r²SCAN gives TiNbN2 (titanium niobium nitride) (space group P4/mmm) a volume of 10.2 Å^3/atom. r2SCAN+rVV10 predicts that a random alloy of BiSb3GeTe7 (space group P-3m1) has a volume of 32.2 Å^3/atom. r2SCAN+rVV10 gives Mg3ZnSe4 (space group P-43m) a volume of 25.1 Å^3/atom. r2SCAN+rVV10 predicts that MoO2(TeO3) (space group P21/c) has a volume of 13.4 Å^3/atom. r²SCAN predicts that a randomly substituted solid solution of AgSc0.5Al0.5O2 (space group R-3m) has a volume of 12.3 Å^3/atom. r²SCAN predicts that AlTi4N3 (aluminum titanium nitride) (space group P63/mmc) has a volume of 11.2 Å^3/atom. Measurements on it find a volume of 11.33 Å³/atom (diffraction). r²SCAN predicts that a randomly substituted solid solution of Mg1.524Ti0.476Rh (space group I4/mmm) has a volume of 16.7 Å^3/atom. r2SCAN+rVV10 predicts that iodyl disulfate (space group P21/c) has a volume of 13.6 Å^3/atom. r²SCAN gives a random alloy of Au0.746Rh0.254 (space group Fm-3m) a volume of 16.5 Å^3/atom. r²SCAN predicts that a randomly substituted solid solution of Ge0.119Sn0.881O2 (space group P42/mnm) has a volume of 11.7 Å^3/atom. r2SCAN+U gives Cr2SiO4 (space group Fddd) a volume of 11.0 Å^3/atom. When it is measured, the volume is 10.89 Å³/atom (diffraction). r²SCAN gives SrY2S4 (strontium yttrium sulfide) (space group Pnma) a volume of 24.6 Å^3/atom. r²SCAN gives titanium(III) sulfide (space group C2/m) a volume of 17.5 Å^3/atom. r2SCAN+rVV10 gives a random alloy of CdTe0.886S0.114 (space group F-43m) a volume of 33.3 Å^3/atom. r2SCAN+U predicts that a randomly substituted solid solution of Sr0.375Ca0.625V4O9 (space group P4/n) has a volume of 12.6 Å^3/atom. r2SCAN+U predicts that a randomly substituted solid solution of Ge0.125V0.875O2 (space group Pmma) (remark: The cell didn't keep the structure that is given, since the atoms of one kind of site moved 0.10 Å together, so its values are those of a distorted form) has a volume of 9.8 Å^3/atom.